Crystal; Symmetry; measured; Theory; Result
MnPt₂Zn₈; Immm; -; DFT-r2SCAN; "plasma frequency 4.31 eV; rms Fermi velocity 6.00 ×10⁵ m/s; resistivity times mean free path 17.6 ×10⁻¹⁶ Ω m²; lowest plasma frequency 3.05 eV; highest plasma frequency 5.87 eV; resistivity times mean free path along best axis 10.6 ×10⁻¹⁶ Ω m²"
K₂YGaBr₆; R3; -; r2SCAN+rVV10; volume 35.1 Å³ per atom
Os₂O₅; C2/c; -; DFT-r2SCAN; "mean Bader charge (Os) 2.37 e; mean Bader charge (O) -0.95 e"
Zr₂Co₂Sn; Cmmm; -; DFT-r2SCAN; magnetic moment 0.00 μB per atom
Ag₂UO₂(PO₄)₂; C2/m; -; r2SCAN shifted to the HSE06 gap; "theoretical onset above band gap 0.11 eV; onset of direct absorption at 10 per μm 2.30 eV; direct absorption at 589 nm 0.00 per μm; efficiency of an ideal solar cell 0.5 μm thick by direct absorption 15.4 %"
RbPaTe₃; P6₃/mmc; -; r2SCAN+rVV10; formation energy -1.07 eV per atom
Zr₈C₃N₃S₂; P3̄m1; -; DFT-r2SCAN; volume 13.9 Å³ per atom
Ce₅Hf₂O₁₂; C2/m; -; DFT-HSE06; theoretical least direct gap 0.21 eV
MoAl₃; C2/m; -; DFT-r2SCAN; "absorption of a small sphere in water (400 to 700 nm) 6.3 μm²/μm³; absorption of a small sphere in water (700 to 1350 nm) 2.0 μm²/μm³"
La₈P₃SeS₄; R3̄m; -; r2SCAN+rVV10; "permittivity at 633 nm (ε1) 2.2; permittivity at 633 nm (ε2) 1.1"
C₁₁H₁₅BINO₄; P2₁; -; r2SCAN+rVV10; nearest neighbours (C–I) 2.10 Å
ScZrN; P6̄m2; -; DFT-r2SCAN; bulk modulus 125 GPa
KCu₃S₂; C2/m; -; DFT-r2SCAN; elastic constant (C46) 8.3 GPa
UPt₂Si₂; P4/nmm; volume 17.07 Å³/atom (diffraction); DFT-r2SCAN; volume 17.5 Å³ per atom
Ho2CoIn8; P4/mmm; -; DFT-r2SCAN; "nearest neighbours (Co–In) 2.69 Å; nearest neighbours (In–In) 2.87 Å; nearest neighbours (Ho–In) 3.21 Å"
BaRhBiAs; P4/nmm; -; r2SCAN+rVV10; "plasma frequency 4.88 eV; rms Fermi velocity 6.20 ×10⁵ m/s; resistivity times mean free path 16.6 ×10⁻¹⁶ Ω m²; lowest plasma frequency 1.08 eV; highest plasma frequency 5.92 eV; resistivity times mean free path along best axis 11.6 ×10⁻¹⁶ Ω m²"